| compound | space group | case | theory | remark | atomic volume [A^3/atom] | measured |
|---|---|---|---|---|---|---|
| tetragonal germanium carbide | P-4m2, #115 | - | LAK | - | 13 | - |
| monoclinic Mo3S4Se2 | Cm, #8 | at p = 2 GPa | r2SCAN+D3(BJ) | - | 18 | - |
| rhombohedral HgCd3S2Se2 | R3m, #160 | - | PET-OMat-S (machine-learned potential) | - | 28 | - |
| monoclinic Ba2Ru3O8 | C2/m, #12 | - | DFT-PBEsol | - | 15 | - |
| trigonal Ru3RhCo6 | P3m1, #156 | under uniaxial strain of +4.5% in the [1-100] direction | DFT-r2SCAN | doubtful | 12 | - |
| TaRe2Ga | P4/mmm | - | SCAN | - | 15 | - |
| KAsHf2O6 | Amm2 | - | DFT-PBEsol | - | 14 | - |
| monoclinic tungsten oxydichloride | C2/m, #12 | at p = 3 GPa | rev-vdW-DF2 | - | 18 | - |
| AgAuAl | Cmmm | - | EAM (force field) | doubtful: it relaxed to a cell whose proportions differ from the given one's by over 8% | 17 | - |
| YSe | P63mc | - | DFT-r2SCAN | - | 32 | YSe (Fm-3m): volume = 23.76 Å³/atom (diffraction) |
| orthorhombic bismuth oxysulfide | Pnnm, #58 | at p = 3 GPa | PET-OMat-S (machine-learned potential) | doubtful: the cell's symmetry or starting geometry may have kept it from a lower structure | 17 | - |
| monoclinic In4SeS4 | C2/m, #12 | - | DFT-PBEsol | - | 23 | - |
| cubic CuZn7 | Fm-3m, #225 | - | SevenNet-0 (machine-learned potential) | - | 14 | - |
| orthorhombic In2Al2B3N7 | Imm2, #44 | - | DFT-PBEsol | - | 9 | - |
| tetragonal Sc2Rh4GaAl | P4/mmm, #123 | - | DFT-r2SCAN | - | 15 | - |
| trigonal FePbTeO6 | P-31c, #163 | - | DFT-PBEsol | - | 13 | - |
| tetragonal Co3Ni | I4/mmm, #139 | under uniaxial strain of +2% in the [110] direction | DFT-PBEsol | - | 11 | - |
| monoclinic AsFI2 | Cm, #8 | - | rev-vdW-DF2 | - | 31 | - |
| tetragonal nitrogen | P4_2/mnm, #136 | - | DFT (LDA) | - | 17 | - |
| Cs2TiF2Br4 | C2/m | - | SevenNet-0+D3(BJ) (machine-learned potential) | - | 32 | - |
| boric oxide-I | - | initialized in the P31 phase | SCAN | - | 9 | volume = 9.05 Å³/atom (diffraction) |
| Ga7AlTe8 | P3m1 | - | r2SCAN+D3(BJ) | - | 31 | - |
| orthorhombic MgLu3Rh3Cu2 | Amm2, #38 | - | PET-OMat-S (machine-learned potential) | - | 18 | - |
| orthorhombic In3Al4As6Sb | Imm2, #44 | - | DFT-HSE06 | - | 26 | - |
| cubic FeNi | Pm-3m, #221 | - | DFT-PBEsol | - | 11 | FeNi (P4/mmm): volume = 11.49 Å³/atom (diffraction) |
| delafossite PdCoO2 | R-3m, #166 | - | DFT-PBEsol | - | 10 | - |
| Nb6WPd | I4/mmm | - | DFT-r2SCAN | - | 17 | - |
| ScTa3 | Fm-3m | - | DFT-HSE06 | - | 19 | - |
| trigonal diphosphorus triselenide | P-3m1, #164 | - | rev-vdW-DF2 | - | 21 | - |
| cubic MgMnCuPt | F-43m, #216 | - | DFT-r2SCAN | not the ground state | 15 | - |
| cubic CrCu7 | Fm-3m, #225 | - | MACE-MPA-0 (machine-learned potential) | - | 12 | - |
| HfZrO4 | I41/a | +0.5% biaxial strain in the (001) plane | MACE-MPA-0 (machine-learned potential) | - | 12 | - |